DFT results

Task: estimate the MACE-MPA-0+D3(BJ) (machine-learned potential) result for monoclinic ordered WS₀.₅SeTe₀.₅ [Cm] (applied [001]–[010] shear of +2.4%).
Answer: total energy per atom referenced to zero strain 2.563 meV atom⁻¹ and shear stress component 1.616 GPa

Q: What does DFT (PBEsol) give for VC [Fm-3m] (on the lattice of TaC)?
A: The average DOS within approximately ±0.2 eV of the Fermi level is 0.765 states/eV per atom, the mean magnitude of the group velocity on the Fermi surface is 3.704 10⁵ m/s, the Voigt–Reuss–Hill shear modulus is 108.8 GPa, the polycrystalline Young's modulus (Hill) is 244.8 GPa, the C11 is 204.1 GPa and the C12 is 60.97 GPa.
Experimentally, unstrained VC (Fm-3m) has a shear modulus of 157 GPa (298 K) and a Young's modulus of 422 GPa.

Task: estimate the r²SCAN+SOC result for orthorhombic ordered Sc₀.₇₅Ga₀.₂₅N [Cmmm].
Answer: mean atomic volume 10.9 Å³ per atom

Q: What does HSE06@PBE give for ZrSi2O6 [C222] (+2.4% biaxial strain in the (001) plane, other dimensions held)?
A: The theoretical electronic band gap is 6.64 eV.

Q: What does PET-OMAD-S (machine-learned potential) give for alpha-gallium oxide (+2% strain applied along the [0001] axis)?
A: The total energy per atom referenced to zero strain is 3.276 meV atom⁻¹ and the uniaxial stress (+ tensile, − compressive) is 5.361 GPa.

Task: estimate the hybrid DFT (HSE06) result for hexagonal ErBaPI₂ [P6̄m2] (under an applied pressure of 6 GPa).
Answer: net spin moment 0.60 Bohr magnetons per atom

Q: What does DFT (PBEsol) give for CoCu [P4/nmm]?
A: The net spin moment is 0.74 Bohr magnetons per atom.

Task: estimate the DFT (PBEsol) result for monoclinic GaAl₂P₃ [Cc].
Answer: average nearest-neighbor distance at the 4-coordinate P site 2.364 angstrom

Q: What does HSE06@PBE give for a sheet of SnZrS4?
A: The conduction band minimum below the vacuum level is 5.92 eV.

Q: What does DFT (PBE) give for AlBN2 [Cm]?
A: The wavenumber of the lowest-lying optical phonon at the Brillouin zone centre (negative if imaginary) is 123.6 cm⁻¹, the one-third of the trace of the high-frequency dielectric tensor is 5.128 and the zero-frequency electronic refractive index (directional average) is 2.264.

Q: What does PET-MAD-S 1.6 (machine-learned potential) give for trigonal ordered InP₀.₂₅As₀.₅Sb₀.₂₅ [P3m1]?
A: The C44 is 21.22 GPa, the ν_H is 0.301, the calculated Vickers hardness (empirical relation) is 3.768 GPa, the longitudinal sound velocity v_l (polycrystalline) is 4.028 km s⁻¹, the transverse wave speed c_T in a polycrystalline solid is 2.147 km s⁻¹ and the θ_D from elastic constants is 231.9 K.

Q: What does DFT (PBEsol) give for hexagonal indium [P6₃/mmc]?
A: The average DOS within approximately ±0.2 eV of the Fermi level is 0.413 states/eV per atom.

Task: estimate the r²SCAN+rVV10 result for rhombohedral antimony selenide.
Answer: wavenumber of the lowest-lying optical phonon at the Brillouin zone centre (negative if imaginary) 50.78 cm⁻¹

Task: estimate the DFT (PBEsol) result for trigonal Ge₆Si₅C [P3m1] (-2.4% biaxial strain in (112̄0), no Poisson relaxation).
Answer: theoretical electronic band gap 0.00 eV

Task: estimate the MACE-MPA-0 (machine-learned potential) result for orthorhombic ordered Mg₀.₇₅Cd₀.₁₂₅Zn₀.₁₂₅O [Cmmm].
Answer: enthalpy of formation -2.41 eV/atom

Q: What does DFT (PBEsol) give for Pb3Hg2Te5 [C2/m] (+2.4% biaxial strain in the (100) plane, other dimensions held)?
A: The ⟨d_NN⟩ is 3.135 angstrom, the minimum first-shell distance around Pb is 3.193 angstrom and the largest Pb–ligand distance in the first coordination shell is 3.245 angstrom.

Task: estimate the AM05 result for B2 MgAu [Pm3̄m].
Answer: average DOS within approximately ±0.2 eV of the Fermi level 0.275 states/eV per atom and mean magnitude of the group velocity on the Fermi surface 13.74 10⁵ m/s

Task: estimate the MACE-MPA-0 (machine-learned potential) result for tetragonal Pb₂TiMnO₆ [P4/mmm].
Answer: bulk elastic modulus 160 GPa

Task: estimate the DFT (PBE) result for monoclinic Ir₂CoNi₅Si₈ [Pm] (under an applied pressure of 6 GPa).
Answer: mean atomic volume 12.4 Å³ per atom

Task: estimate the DFT (r2SCAN) result for Sr3Si2P4 [C2/c].
Answer: ρ 3.250 g/cm^3, ⟨d_NN⟩ 2.521 angstrom, length of lattice vector a 9.042 angstrom, lattice parameter b 16.42 angstrom, lattice parameter c 7.216 angstrom and β (conventional cell) 122.3 deg

Q: What does PBEsol+U give for rhombohedral CuAlAsCl [R3m] (ε_biax = -1.2% in the (0001) plane)?
A: The mean atomic volume is 20.9 Å³ per atom.

Task: estimate the DFT (PBE) result for Hf2TiN3 [P2/m].
Answer: length of lattice vector a 5.461 angstrom, lattice parameter b 3.156 angstrom, lattice parameter c 7.710 angstrom, ρ 11.17 g/cm^3, ⟨d_NN⟩ 2.207 angstrom and β (conventional cell) 90.07 deg

Q: What does MACE-MPA-0 (machine-learned potential) give for orthorhombic WTaAl₄ [Imma]?
A: The bulk elastic modulus is 159 GPa.

Q: What does PET-OMAD-S+D3(BJ) (machine-learned potential) give for 1T-HfSe2 [P-3m1] (-1.6% biaxial strain in the (0001) plane) (remark: without LO-TO splitting)?
A: The highest-frequency Γ mode without LO–TO splitting is 231 cm⁻¹.

Q: What does PBE+D3(BJ) give for B4N3P [Imm2]?
A: The mean atomic volume is 10.5 Å³ per atom.

Task: estimate the DFT (PBEsol) result for cubic Fe₅Co₃ [Im3̄m].
Answer: net spin moment 2.28 Bohr magnetons per atom

Q: What does non-SCC DFTB (tight binding) give for orthorhombic tridymite (silica) [C222₁] (ε_biax = +1% in the (100) plane)?
A: The mean atomic volume is 14.3 Å³ per atom.
Measurements on unstrained SiO2 (C2221) find a volume of 15.08 Å³/atom (diffraction).

Task: estimate the DFT (PBE) result for Ta2WCN2 [Amm2].
Answer: mean atomic volume 10.8 Å³ per atom

Task: estimate the DFT (PBEsol) result for tetragonal Mn₂ZnAl [P4/mmm] (-1.6% strain applied along the [001] axis).
Answer: average transverse strain 0.570 %

Q: What does GFN1-xTB (tight binding) give for TiO2(B) [C2/m] (-1.5% biaxial strain in the (001) plane)?
A: The total energy per atom referenced to zero strain is 4.620 meV atom⁻¹ and the mean in-plane normal stress in the tension-positive convention is -4.789 GPa.

Task: estimate the PET-OMat-S (machine-learned potential) result for Cs4HfZrI12 [R-3m] (+2% biaxial strain in the (10-10) plane).
Answer: mean atomic volume 49.6 Å³ per atom

Q: What does rev-vdW-DF2 give for trigonal VHfTaC₃ [P3̄m1] (+0.8% strain applied along the [0001] axis)?
A: The average DOS within approximately ±0.4 eV of the Fermi level is 0.345 states/eV per atom.